Computed values

DFT-r2SCAN run on CdMg4S5 (R3m) (remark: without LO-TO splitting) finished: top zone-centre optical mode = 410 1/cm
HSE12s run on Zn2La2Ba (Cmmm), on the lattice of BaCa2Zn2 (remark: without LO-TO splitting) finished: top zone-centre optical mode = 151 1/cm
BEEF-vdW run on NbCo4Al5 (P4/mmm) (remark: without LO-TO splitting) finished: top zone-centre optical mode = 394 1/cm
DFT-PBEsol run on HfNi5 (Cmmm), +3% biaxial strain in the (100) plane (remark: without LO-TO splitting) finished: top zone-centre optical mode = 255 1/cm
DFT-r2SCAN run on AuKRbSb (P21/m) (remark: without LO-TO splitting) finished: top zone-centre optical mode = 177 1/cm
DFT-r2SCAN run on PbMg2SiPAs3 (P1) (remark: without LO-TO splitting) finished: top zone-centre optical mode = 439 1/cm
DFT-HSE06 run on Pb3CdS4 (C2/m) (remark: without LO-TO splitting) finished: top zone-centre optical mode = 252 1/cm
DFT-r2SCAN run on SrCaAl2Si2O8F2 (C2) (remark: without LO-TO splitting) finished: top zone-centre optical mode = 961 1/cm
GFN1-xTB (tight binding) run on Al3GaSbAs3 (R3m), -3.6% uniaxial strain along [1-100], other dimensions held (remark: without LO-TO splitting) finished: top zone-centre optical mode = 372 1/cm
DFT-PBEsol run on CdNa2I4 (I-42m) (remark: without LO-TO splitting) finished: top zone-centre optical mode = 154 1/cm
DFT-r2SCAN run on ZrTiNb4Mo6 (C2/m) (remark: without LO-TO splitting) finished: top zone-centre optical mode = 252 1/cm
DFT-PBEsol run on Be2RbF5 (C2) (remark: without LO-TO splitting) finished: top zone-centre optical mode = 951 1/cm
DFT-PBEsol run on PdSe2 (Pa-3), at 8 GPa (remark: without LO-TO splitting) finished: top zone-centre optical mode = 224 1/cm [lab value: PdSe2 (orthorhombic puckered pentagonal layered, Pbca) at ambient pressure: highest zone-centre phonon 271.5 cm⁻¹ (300 K, Raman)]
DFT-r2SCAN run on Ni2LaP2 (I4/mmm) (remark: without LO-TO splitting) finished: top zone-centre optical mode = 315 1/cm
DFT-r2SCAN run on AuRu2Hf3 (P4/mmm), on the lattice of Hf3Ru2Cu (remark: without LO-TO splitting) finished: top zone-centre optical mode = 217 1/cm
DFT-HSE06 run on potassium nitrite (C2) (remark: without LO-TO splitting) finished: top zone-centre optical mode = 1429 1/cm
DFT-r2SCAN run on PbSrSO6 (P312), on the lattice of SrGeSO6 (remark: without LO-TO splitting) finished: top zone-centre optical mode = 817 1/cm
MACE-MPA-0 (machine-learned potential) run on TaAuNi2 (I4/mmm) (remark: without LO-TO splitting) finished: top zone-centre optical mode = 203 1/cm
HISS run on dicobalt nitride (Pnnm), +3.6% shear strain between [010] and [100] (remark: doubtful: it relaxed to a cell whose proportions differ from the given one's by over 8%; without LO-TO splitting) finished: top zone-centre optical mode = 666 1/cm
DFT-r2SCAN run on TaKAs2 (I-42d), +1.6% biaxial strain in the (001) plane (remark: without LO-TO splitting) finished: top zone-centre optical mode = 298 1/cm
SevenNet-0 (machine-learned potential) run on NiWO4 (P2/c), -1% biaxial strain in the (001) plane (remark: not the ground state; without LO-TO splitting) finished: top zone-centre optical mode = 830 1/cm [lab value: unstrained NiWO4 (monoclinic wolframite, P2/c): highest zone-centre phonon 892 cm⁻¹ (single crystal, 300 K, polarized Raman scattering)]
DFT-r2SCAN run on SrSiN2 (I-42d) (remark: without LO-TO splitting) finished: top zone-centre optical mode = 943 1/cm
DFT-r2SCAN run on 2H-silicon carbide, -1.6% uniaxial strain along [1-100] (remark: without LO-TO splitting) finished: top zone-centre optical mode = 854 1/cm [lab value: unstrained SiC (3C (zinc blende), F-43m): highest zone-centre phonon 797.5 cm⁻¹ (292 K, FTIR reflectance)]
PET-MAD-S 1.6 (machine-learned potential) run on Al5P3Sb2 (R3m) (remark: without LO-TO splitting) finished: top zone-centre optical mode = 449 1/cm
DFT-PBEsol run on VRu2Ga (Fm-3m) (remark: without LO-TO splitting) finished: top zone-centre optical mode = 250 1/cm
EAM (force field) run on Al2NiMo (Fm-3m), +3% biaxial strain in the (001) plane, other dimensions held (remark: without LO-TO splitting) finished: top zone-centre optical mode = 215 1/cm
DFT-PBEsol run on AlIn3Se6 (R3), +0.75% biaxial strain in the (0001) plane (remark: without LO-TO splitting) finished: top zone-centre optical mode = 258 1/cm
r2SCAN+D3(BJ) run on GaInSe2Te (Cm), -2.25% biaxial strain in the (001) plane (remark: without LO-TO splitting) finished: top zone-centre optical mode = 304 1/cm
DFT-PBEsol run on SnSi7 (P3m1) (remark: without LO-TO splitting) finished: top zone-centre optical mode = 483 1/cm
DFT-r2SCAN run on ZrTl2F6 (P-3m1) (remark: without LO-TO splitting) finished: top zone-centre optical mode = 569 1/cm
BEEF-vdW run on CuIn2AsTe2 (I-4m2) (remark: without LO-TO splitting) finished: top zone-centre optical mode = 193 1/cm
DFT-PBEsol run on cadmium hafnate (R-3) (remark: without LO-TO splitting) finished: top zone-centre optical mode = 640 1/cm